First-principles data

Calculations on TiNiGe2Si2 in C2 (at 10 GPa) with GGA-PBEsol yield a theoretical band gap of 0.00 eV. Calculations on ordered AlP0.5As0.5 in R3m with GW (G₀W₀@PBE) yield a theoretical band gap of 2.08 eV. With GW (G₀W₀@PBE), we obtain for SnGeO4 in I41/a a theoretical band gap of 2.41 eV. Calculations on Hf2ZrTiO8 in P-42m with HSE yield a theoretical band gap of 5.14 eV. Calculations on KSrCO3F in P-6m2 (on the lattice of KCaCO3F) with r²SCAN yield a theoretical band gap of 5.03 eV. When unstrained KSrCO3F (P-6m2) is measured, the optical gap is 6.36 eV (single crystal, UV transmission cut-off wavelength). With GGA-PBE, we obtain for WVSi2 in Pmm2 (+1.2% biaxial strain in the (010) plane) a theoretical band gap of 0.00 eV. Calculations on ordered Cd0.5Zn0.5S in P3m1 (P3m1 order with 25% unlike pairs) with HSE06@PBE yield a theoretical band gap of 2.28 eV. Calculations on HfSnS3Se in P3m1 with HSE06@PBE yield a theoretical band gap of 1.19 eV. With GGA-PBE, we obtain for ordered Hg0.5Mg0.5Se in P3m1 (P3m1 order with 25% unlike pairs) (remark: doubtful: the gap is so narrow that the bands may be crossed or inverted) a theoretical band gap of 0.03 eV. With rVV10, we obtain for SnTiO2Se in Pmm2 (at 5 GPa) a theoretical band gap of 0.00 eV. With GGA-PBE, we obtain for Nb2CN in R-3m (+1% biaxial strain in the (10-10) plane, other dimensions held) a theoretical band gap of 0.00 eV. Calculations on SbB2N3 in R-3c with vdW-DF2 (remark: doubtful: it relaxed to a cell whose proportions differ from the given one's by over 8%) yield a theoretical band gap of 0.00 eV. With HSE, we obtain for a two-dimensional (2D) nanosheet of Bi2Te2S (+2.4% uniaxial strain along a shortest lattice vector) a theoretical band gap of 1.36 eV. Calculations on TaNbCN in Pm (-1.5% uniaxial strain along [100]) with r²SCAN yield a theoretical band gap of 0.00 eV. Calculations on ordered Sn0.2Si0.8 in Cm (+2.4% biaxial strain in the (001) plane) with HSEsol yield a theoretical band gap of 0.63 eV. Calculations on Pb2Sn2S3Se in R3m (+3.6% shear strain between [0001] and [1-100]) with GGA-PBE yield a theoretical band gap of 0.36 eV. Calculations on berndtite (SnS2) in P-3m1 (+4.5% shear strain between [11-20] and [1-100]) with PBE+D3(BJ) yield a theoretical band gap of 1.03 eV. When unstrained SnS2 (P-3m1) is measured, the band gap is 2.17 eV. With PBE0, we obtain for 2H-WSe2 in P63/mmc (+1% biaxial strain in the (0001) plane) a theoretical band gap of 2.01 eV. Measurements on unstrained WSe2 (P63/mmc) find a band gap of 1.35 eV (295 K, optical absorption and photoresponse). With GGA-PBE, we obtain for ordered Hf0.5Zr0.5Se2 in Pc (+2% biaxial strain in the (010) plane) a theoretical band gap of 0.79 eV. With PBE0, we obtain for Mg3ZnO4 in R-3m a theoretical band gap of 5.85 eV. With GGA-PBEsol, we obtain for Ge3SiO8 in R-3 (-1% biaxial strain in the (10-10) plane) a theoretical band gap of 1.91 eV. With HSE06@PBE, we obtain for MgCd2O3 in P-3m1 a theoretical band gap of 1.85 eV. With GGA-PBE, we obtain for Y2Al2BN5 in R3m a theoretical band gap of 1.20 eV. With AM05, we obtain for AgSbSe2 in P3m1 (at 4 GPa) a theoretical band gap of 0.28 eV. As measured, AgSbSe2 (Fm-3m) at ambient pressure has a band gap of 0.58 eV (298 K). With HSE, we obtain for ordered MnS0.5Se0.5 in P-6m2 (at 4 GPa) a theoretical band gap of 0.00 eV. Calculations on InGaAl2N4 in P-42m with HSE yield a theoretical band gap of 3.06 eV. With rev-vdW-DF2, we obtain for Ti2NbN3 in C2/m (C2/m order with 44% unlike pairs) a theoretical band gap of 0.00 eV. Calculations on CdTaSb2 in P3m1 with RPBE yield a theoretical band gap of 0.00 eV. Calculations on YLuO3 in P3m1 (+2.4% biaxial strain in the (0001) plane) with HSE yield a theoretical band gap of 5.70 eV. Calculations on LaMnPS in P4/nmm with PW91 yield a theoretical band gap of 0.00 eV. Calculations on ScTaO4 in Cmmm with r²SCAN0 yield a theoretical band gap of 5.14 eV. Calculations on ordered YTa0.5Nb0.5O4 in C2 (-2.25% biaxial strain in the (100) plane, other dimensions held) with DFT-LDA yield a theoretical band gap of 3.60 eV.